Simulation summary

When Hg2ZnSSe2 [P3m1] is calculated with r2SCAN, the theoretical band gap is 0.00 eV. When hexagonal magnesium silicide [P-62m] is calculated with HSE06, the theoretical band gap is 0.00 eV. As measured, Mg2Si (cubic, Fm-3m) has a band gap of 0.77 eV. We ran GLLB-SC on tetragonal Al2GaAs3 [I-4m2] (+2.4% biaxial strain parallel to (110)) and found that its theoretical band gap is 1.88 eV. We ran PBEsol on cubic InAg2Ti [Fm-3m] and found that its theoretical band gap is 0.00 eV. When tetragonal BaFBr [P4/nmm] (using the SrFBr cell parameters) is calculated with HSE06, the theoretical band gap is 5.64 eV. When unstrained BaFBr (P4/nmm) is measured, the optical gap is 7.6 eV (excitation spectrum threshold). When hexagonal Ca3BAsO3 [P63/mmc] is calculated with r2SCAN+D4, the theoretical band gap is 2.90 eV. We ran r2SCAN on tetragonal ScLi2BS4 [I-4] (using the Li2AlBS4 cell parameters) and found that its theoretical band gap is 2.71 eV. When tetragonal InSc2YN4 [P4mm] is calculated with HSE06, the theoretical band gap is 1.45 eV. We ran LC-ωPBE on rhombohedral Ga5InNP4As [R3] and found that its theoretical band gap is 5.73 eV. When Bi2InO4F [C2/m] is calculated with r2SCAN, the theoretical band gap is 2.73 eV. We ran optB88-vdW on wolframite indium tantalate [P2/c] (+6.75% shear deformation between [100] and [010]) and found that its theoretical band gap is 3.70 eV. We ran r2SCAN+SOC on hexagonal FeInO3 (under 3 GPa pressure) (remark: not the ground state; doubtful: the gap is so narrow that the bands may be crossed or inverted) and found that its theoretical band gap is 0.06 eV. When rhombohedral Ag2KAsCl6 [R-3] is calculated with PBEsol, the theoretical band gap is 2.83 eV. When monoclinic ZnSiPSb [Cc] (+1.5% biaxial strain parallel to (001), zero out-of-plane strain) is calculated with HISS+SOC, the theoretical band gap is 1.59 eV. When La3Sn2Ga [P-3m1] is calculated with HSE06, the theoretical band gap is 0.00 eV. When monoclinic AlNb2C [Cm] is calculated with HSE06, the theoretical band gap is 0.00 eV. Measurements on AlNb2C (MAX phase) find a band gap of 0 eV (metallic, no gap).